Calculated properties

1. Ni$_{3}$Fe (Pmmn): MACE-MPA-0 (machine-learned potential) atomic volume 11.1 Å3/atom [measured: Ni3Fe (Pm-3m): volume = 11.14 Å³/atom (diffraction)]